Calculated properties

SrAlF5 [P2_1/c] | DFT-r2SCAN | compression modulus: 72 GPa
MnCr2GeS6 [R3] | DFT-r2SCAN | compression modulus: 92 GPa
CaLaRhGa [Amm2] | DFT-r2SCAN | compression modulus: 54 GPa
Sc4Mg3Cu [P4/mmm] | DFT-r2SCAN | compression modulus: 56 GPa
AgZn5 [P-62m] | DFT-r2SCAN | compression modulus: 101 GPa
AgPtSbS3 [P2_12_12_1] | DFT-r2SCAN | compression modulus: 30 GPa
Sr2Cr2O7 [C2/m] | r2SCAN+U | compression modulus: 66 GPa
Fe7C3 [P6_3mc] | DFT-r2SCAN | compression modulus: 245 GPa [lab value: bulk modulus 201 GPa (hexagonal, ferromagnetic, 300 K, powder XRD in diamond-anvil cell and multi-anvil press)]
Fe8Ge2B3 [Pmmn] | DFT-r2SCAN | compression modulus: 186 GPa
W2Ga2Al7 [C2/m] | DFT-r2SCAN | compression modulus: 122 GPa
Cs2V2O6·H2O [Pbcm] | DFT-r2SCAN | compression modulus: 23 GPa
LaCo2Ge2 [I4/mmm] | DFT-r2SCAN | compression modulus: 105 GPa
Ca6RhBi2 [P-62m] | r2SCAN+rVV10 | compression modulus: 39 GPa
MnIrPtAl [I-4m2] | DFT-r2SCAN | compression modulus: 216 GPa
Hf2ZrGe [Cmcm] | DFT-r2SCAN | compression modulus: 125 GPa
Pt9InAl2 [P4/mmm] | DFT-r2SCAN | compression modulus: 236 GPa
Sr6Ir(CN2)2N3 [P2_12_12] | DFT-r2SCAN | compression modulus: 64 GPa
ZrTi2C3 [P-3m1] | DFT-r2SCAN | compression modulus: 247 GPa
Ga2VO4 [Imma] | r2SCAN+U | compression modulus: 200 GPa
C9H9N3O6RbS2V [P-1] | r2SCAN+rVV10 | compression modulus: 17 GPa
Pt3Sn2Ge2 [C2/m] | DFT-r2SCAN | compression modulus: 117 GPa
CaZnGe2N4 [I-4] | DFT-r2SCAN | compression modulus: 143 GPa
V4SiSe4S4 [F-43m] | DFT-r2SCAN | compression modulus: 55 GPa
Ca6AlN5 [P6_3/mcm] | DFT-r2SCAN | compression modulus: 79 GPa
Ta3Ga2N [P4_132] | DFT-r2SCAN | compression modulus: 228 GPa
Sr4In3Sn [Pmm2] | DFT-r2SCAN | compression modulus: 31 GPa
CaMg5S6 [C2/m] | DFT-r2SCAN | compression modulus: 75 GPa
GeV(BO3)2 [R-3] | r2SCAN+U | compression modulus: 180 GPa
K5CuSb2 [R-3m] | r2SCAN+rVV10 | compression modulus: 18 GPa
Ru2ZnP [Cmcm] | DFT-r2SCAN | compression modulus: 207 GPa
Sr2FeO3Cl [P4/nmm] | r2SCAN+U | compression modulus: 75 GPa
Mg3PdZn2 [Cmmm] | DFT-r2SCAN | compression modulus: 71 GPa